Calculated properties

Crystal & Space group & Case & experimental value & Method & Remark & Result \\
\hline
thortveitite-type V2Cd2O7 & - & (110) surface, 11.1 Å thick film & - & DFT (r2SCAN) & - & ionization potential (IP) 7.54 eV \\
SnNbS3Se & Cm & Sb-for-S substitution (SbS) (site 5 of 6), on 1 of 18 sublattice sites & - & PET-MAD-S 1.6 (machine-learned potential) & doubtful: it includes the strain energy of another functional's geometry & substitutional energy 1.62 eV \\
zinc-blende TaC & - & (110) surface, 5.1 Å thick film & TaC (phase not stated): mean surface energy = 1.29 J/m² (1373 K) & WC & doubtful: it includes the strain energy of another functional's geometry & surface energy γ 2.46 J/m^2 \\
Zn5S3SeTe & Imm2 & (010) surface, 5.9 Å film & - & DFT (r2SCAN) & - & surface energy γ 0.47 J/m^2 \\
MgO & - & (110) surface, 16.5 Å thick film & MgO (Fm-3m): surface energy = 1.2 J/m² (298 K) & WC & doubtful: it includes the strain energy of another functional's geometry & surface energy γ 2.28 J/m^2 \\
TiZr2N3 & P-3m1 & F-for-N substitution (FN) (next to 3 Ti and 3 Zr), 8.33% F doping & - & DFT (PBE) & - & density of states within about 0.4 eV of the Fermi energy 0.389 states/eV per atom \\
Al & Fm-3m & (111) surface, 16.2 Å film & Al (Fm-3m): mean surface energy = 0.98 J/m² (crystal-vapor) & DFT (PBEsol) & - & surface energy γ 0.97 J/m^2 \\
Bi2MnCa & P4/nmm & (100) surface, 9.1 Å thick film & bulk Bi2MnCa (P4/nmm): band gap = 0 eV (a metal, no gap) & DFT (r2SCAN) & not the ground state & computed E_gap 0.00 eV \\
InBiSe3 & - & two-dimensional (2D) nanosheet & - & DFT (PBE) & doubtful & ionization potential (IP) 5.71 eV \\
monoclinic KO3Cl & P21/m & (010) surface, 11.2 Å thick film & bulk KO3Cl (P21/m): band gap = 8.0 eV (reflection and photoemission yield spectra) & r²SCAN+rVV10 & - & computed E_gap 5.73 eV \\
Nb2Ta2Li3NaO12 & Cm & - & - & SevenNet-0+D3(BJ) (machine-learned potential) & - & bulk modulus K 67 GPa \\
Al2PN & P-4m2 & - & - & DFT (LDA) & - & density of states within about 0.4 eV of the Fermi energy 0.092 states/eV per atom \\
ZrSiC2 & P3m1 & La-for-Zr substitution (LaZr) (site 1 of 2), on 1 of 8 sublattice sites & - & MACE-MPA-0 (machine-learned potential) & - & substitutional energy 2.02 eV \\
AlCrLa2O6 & R-3 & neutral vacant Al site (VAl), periodic cell with 40 atoms & - & WC & - & net spin magnetic moment per cell 9 μB; largest local spin magnetic moment μ_spin 2.533 μB \\
Al2In3P5 & R3m & (11-20) surface, 4.1 Å thick film & - & DFT (PBE) & - & ionization potential (IP) 5.67 eV \\
TaNbC2 & P4/mmm & (110) surface, 9.0 Å thick film & - & DFT (PBE) & - & work function 3.51 eV \\